First-principles data

PBEsol gives Au4Cu3In in I4/mmm, tetragonal (+2.4% uniaxial strain along [100], other dimensions held) a calculated band gap of 0.00 eV.

WC predicts that MnIr2Al3 in P4/mmm (-3.6% biaxial strain in the (110) plane) has a calculated band gap of 0.00 eV.

WC gives chalcopyrite BCuS2 a calculated band gap of 1.61 eV. Experiment gives it a band gap of 3.61 eV (powder, UV-Vis diffuse reflectance).

CAM-B3LYP predicts that S6Sr3W in C2/m, monoclinic has a calculated band gap of 3.55 eV.

HSEsol gives AgAlTe2 in Amm2, orthorhombic a calculated band gap of 0.00 eV. In experiments on AgAlTe2 (I-42d), the band gap is 2.27 eV (300 K, room-temperature measurement quoted from Tell et al.).

HSE06 gives Ag2PdSr in Cmcm, orthorhombic a calculated band gap of 0.00 eV.

HSE06 predicts that BaO3Sn2 in C2/c, monoclinic has a calculated band gap of 1.74 eV.

HISS gives Ru2AgCu3 in Amm2 (-1.5% uniaxial strain along [001]) a calculated band gap of 0.00 eV.

PBEsol gives CuW3 in Immm, orthorhombic (on the lattice of TiW3) a calculated band gap of 0.00 eV.

PBEsol gives Cu5Sn in R32 (+2.25% shear strain between [1-100] and [0001]) a calculated band gap of 0.00 eV. Measurements on unstrained Cu5Sn (phase not stated) find a band gap of 0 eV (metallic, no gap).

CAM-B3LYP predicts that Lu2SSe2 in Immm (+2% uniaxial strain along [001]) has a calculated band gap of 4.62 eV.

HSE06 predicts that AmClO in P4/nmm, tetragonal (remark: doubtful) has a calculated band gap of 2.28 eV.

HSE03 gives H2I4LaSc in C2/m, monoclinic a calculated band gap of 2.82 eV.

HSE06 predicts that AlGaO7Zn4 in P6_3/mmc, hexagonal has a calculated band gap of 3.04 eV.

PBEsol gives Cl2IKLi2 in I-42m, tetragonal (on the lattice of Li2TlICl2) a calculated band gap of 4.38 eV.

PBEsol predicts that Al2Au6Cu in C2/m, monoclinic (+3.6% biaxial strain in the (001) plane) has a calculated band gap of 0.00 eV.

HISS predicts that Y2Al3Si2 in C2/m (-3.6% biaxial strain in the (100) plane) has a calculated band gap of 0.00 eV.

r2SCAN+D3(BJ) gives Ga2Al4N3As3 in P3m1 a calculated band gap of 0.00 eV.

rVV10 predicts that Ni2Si2Zr in I4/mmm, tetragonal (+2% biaxial strain in the (001) plane, other dimensions held) has a calculated band gap of 0.00 eV.

LDA gives Cu3InSe6 in Cmmm a calculated band gap of 0.00 eV.

HISS+SOC predicts that Al5Co2Ta in I4/mmm, tetragonal (at 6 GPa) has a calculated band gap of 0.00 eV.

HISS+SOC predicts that Ge2TaTi6 in P-62m, hexagonal has a calculated band gap of 0.00 eV.

DSH predicts that NaP3O8 in C2/m (-2% uniaxial strain along [001]) has a calculated band gap of 9.34 eV.

r2SCAN+rVV10 predicts that SSb2Te2 in R-3m, rhombohedral has a calculated band gap of 0.24 eV.

vdW-DF-cx predicts that C20H20F6O4PS12 in P-1, triclinic (+1.5% uniaxial strain along [010], other dimensions held) has a calculated band gap of 0.00 eV.

HSE06 gives Pb3O4 in P42/mbc (+2% biaxial strain in the (100) plane) a calculated band gap of 2.05 eV. Experimentally, unstrained Pb3O4 (red lead, P42/mbc) has a band gap of 2.14 eV.

rev-vdW-DF2 predicts that 4Hc-Se2Ta in P6_3mc, hexagonal (-0.5% biaxial strain in the (0001) plane) has a calculated band gap of 0.00 eV. Measurements on unstrained Se2Ta (2H, P63/mmc) find a band gap of 0 eV (a metal, no gap).

LDA gives wurtzite GaP in P63mc a calculated band gap of 1.27 eV. Measurements on GaP (wurtzite, P63mc) find a band gap of 2.13 eV (nanostructure, 4 K).

HSE06+D3 predicts that Sb2Se2Te in R-3m, rhombohedral (at 0.5 GPa) has a calculated band gap of 0.71 eV.

HSEsol gives LaO2 in Fm-3m a calculated band gap of 0.00 eV.

HSE06 predicts that BIr in P-6m2, hexagonal has a calculated band gap of 0.00 eV.

HSE12s predicts that Hf5Pt4Au in P4/mmm has a calculated band gap of 0.00 eV.